According to PBEsol, Pd3NiSi8 (Pmmm) has a volume of 15.2 A^3/atom. According to PBE, TaInS$_2$ (P$\bar{6}$m2) has a volume of 21.6 A^3/atom. At the GFN1-xTB (tight binding) level, Ga2PAs (Pmc21) (+2.4% uniaxial strain along [010]) shows a volume of 23.5 A^3/atom. According to PBE, RbKNiAs$_2$ (Cmcm) has a volume of 29.0 A^3/atom. At the MACE-MPA-0 (machine-learned potential) level, ErPt$_5$ (P6/mmm) (uniaxially strained by -2.4% along [11$\bar{2}$0]) shows a volume of 18.2 A^3/atom. According to LDA, LaSbN$_2$I$_2$ (Pmm2) (under 4 GPa) has a volume of 24.0 A^3/atom. According to PBEsol, TiIrSi$_2$ (P2$_1$/m) has a volume of 14.0 A^3/atom. At the PET-OMat-S (machine-learned potential) level, Hf$_2$GeSn (P3m1) shows a volume of 25.4 A^3/atom. According to MACE-MPA-0+D3(BJ) (machine-learned potential), titanium orthosilicate (TiSiO$_4$) (I$\bar{4}$) has a volume of 17.8 A^3/atom. According to r²SCAN, KLiNb$_2$O$_6$ (R3m) has a volume of 15.6 A^3/atom. According to EAM (force field), Au$_2$CuAl (I$\bar{4}$m2) has a volume of 15.7 A^3/atom. At the PBE level, Ca$_3$Ti$_2$SnO$_9$ (Amm2) shows a volume of 15.3 A^3/atom. At the PBEsol level, LaBiFe$_2$O$_6$ (P4/mmm) shows a volume of 11.0 A^3/atom. At the PBEsol level, FeGe2 (Fmmm) (-2% biaxial strain in the (110) plane) shows a volume of 13.4 A^3/atom. According to PBEsol, MgGaAlSe$_4$ (I$\bar{4}$) has a volume of 25.0 A^3/atom. According to SevenNet-l3i5 (machine-learned potential), MgCdTe$_2$ (P3m1) (under 4 GPa) has a volume of 32.3 A^3/atom. At the LDA level, Pb$_7$Bi$_4$Se$_{13}$ (C2/m) (uniaxially strained by +0.5% along [100]) shows a volume of 27.6 A^3/atom. Measurements on unstrained Pb7Bi4Se13 (C2/m) find a volume of 28.80 Å³/atom (300 K, diffraction). At the PBEsol level, HfZrS$_4$ (P2$_1$/m) shows a volume of 19.5 A^3/atom. According to PBE, nickel arsenide (NiAs) (F$\bar{4}$3m) has a volume of 18.6 A^3/atom. In experiments on NiAs (P63/mmc), the volume is 14.07 Å³/atom (diffraction). At the GFN1-xTB (tight binding) level, Bi3Te2Se (P3m1) (-0.8% biaxial strain in the (0001) plane) shows a volume of 29.4 A^3/atom. At the PET-MAD-S 1.6 (machine-learned potential) level, tetragonal perovskite BTO (under 4 GPa) shows a volume of 12.5 A^3/atom. Experiment gives BaTiO3 (P4mm) at ambient pressure a volume of 12.85 Å³/atom (diffraction). At the SevenNet-l3i5 (machine-learned potential) level, Zn5S2Se2Te (Imm2) shows a volume of 23.3 A^3/atom. According to WC, SnSi$_5$C$_6$ (P31m) has a volume of 11.2 A^3/atom. At the PBE level, tungsten phosphide (WP) (P6$_3$mc) shows a volume of 16.4 A^3/atom. Measurements on WP (Pnma) find a volume of 14.39 Å³/atom (diffraction). At the PBEsol level, CoNi$_4$Si$_{10}$ (I4/m) shows a volume of 12.8 A^3/atom. According to MACE-MPA-0 (machine-learned potential), Pb$_2$ZrHfO$_6$ (P4mm) (biaxially strained by +1% in the (001) plane) has a volume of 15.0 A^3/atom. At the PBE+D3 level, Al3NPAs (P3m1) (+0.75% uniaxial strain along [0001]) shows a volume of 17.8 A^3/atom. According to LDA, HfTiS4 (P-3m1) has a volume of 19.0 A^3/atom. At the PBE+D3 level, Cd$_3$ZnS$_4$ (P$\bar{4}$3m) shows a volume of 23.4 A^3/atom. According to PBEsol, Sc2InAlN4 (R-3m) (R-3m order with 40% unlike pairs) has a volume of 10.8 A^3/atom. According to PET-OMat-S (machine-learned potential), Sn2SiGe3 (Imm2) (+1% biaxial strain in the (001) plane) has a volume of 27.5 A^3/atom. According to SevenNet-l3i5 (machine-learned potential), GeSi$_3$O$_8$ (C2) (under 4 GPa) has a volume of 12.9 A^3/atom.